DFT results

With SOGGA11, we obtain for M-YTaO4 (space group C2/c) a formation energy per atom of -2.91 eV atom⁻¹. In experiments on it, the formation enthalpy is -2067 kJ/mol (powder, 298 K, oxide melt solution calorimetry).

Calculations on CsCOF3 (space group P21/c) with r2SCAN yield a formation energy per atom of -2.17 eV atom⁻¹.

With TM, we obtain for TlRbCsSb (space group Imm2, no. 44) (remark: doubtful: it includes the strain energy of another functional's geometry) a formation energy per atom of -0.32 eV atom⁻¹.

With PET-OMat-S (machine-learned potential), we obtain for Rh4VMg3 (space group P4/mmm, no. 123) a formation energy per atom of -0.46 eV atom⁻¹.

Calculations on Ti3Pt (space group Pm-3n) with r²SCAN-L yield a formation energy per atom of -0.62 eV atom⁻¹.

Calculations on Ti4N (space group Pm-3m) with vdW-DF2 (remark: doubtful: it includes the strain energy of another functional's geometry) yield a formation energy per atom of -0.77 eV atom⁻¹.

Calculations on IrSrO4 (space group C2/c, no. 15) with LDA (remark: doubtful: it includes the strain energy of another functional's geometry) yield a formation energy per atom of -1.85 eV atom⁻¹.

Calculations on Mg5Zr4 (space group I4/mmm) with PBEsol yield a formation energy per atom of 0.01 eV atom⁻¹.

Calculations on Al4In3AuBa2 (space group P-4m2, no. 115) with HSE06 yield a formation energy per atom of -0.39 eV atom⁻¹.

Calculations on U2SbN2 (space group P-3m1, no. 164) with PBEsol yield a formation energy per atom of -1.11 eV atom⁻¹.

With HSE06, we obtain for Ac2CsF7 (space group Cmmm, no. 65) a formation energy per atom of -4.02 eV atom⁻¹.

With PBEsol, we obtain for NiPt2Cr (space group P4/mmm, no. 123) a formation energy per atom of -0.20 eV atom⁻¹.

With r²SCAN+rVV10, we obtain for ordered Ba0.5Sr0.375Ca0.125Te (space group R-3m, no. 166) (remark: doubtful: it includes the strain energy of another functional's geometry) a formation energy per atom of -2.04 eV atom⁻¹.

With SevenNet-0 (machine-learned potential), we obtain for AgCd2GaSe4 (space group Cm) a formation energy per atom of -0.51 eV atom⁻¹.

Calculations on Pb4MgSe5 (space group C2/m, no. 12) with HSE06 yield a formation energy per atom of -0.74 eV atom⁻¹.

With PET-OMat-S (machine-learned potential), we obtain for BaTeS3 (space group Pnma, no. 62) a formation energy per atom of -0.90 eV atom⁻¹.